Calculated properties

Compound, Space group, lab value, Functional, Enthalpy of formation [eV atom⁻¹]
Cd₅OS₄, I4̄, -, r2SCAN+rVV10, -0.85
hafnium titanate (HfTiO₄), P1̄, "HfTiO4 (orthorhombic alpha-PbO2 type, disordered, Pbcn): formation enthalpy -2034 kJ/mol (powder, 298 K, oxide-melt solution calorimetry with tabulated oxide enthalpies)", HSE06, -3.40
TlRhTe₂ (thallium rhodium telluride), R3̄m, -, r2SCAN+rVV10, -0.36
Cs₂AgCd intermetallic, R3m, -, vdW-DF3-opt2, -0.04
CsPrHgSe3, Cmcm, -, HSEsol, -1.44
ThRhGa intermetallic, P6̄2m, -, r²SCAN, -0.95
Hf3BN2, Cmcm, -, GGA-PBEsol, -1.52
Sc₃Hf₅N₈ (scandium hafnium nitride), R3̄m, -, r²SCAN, -2.08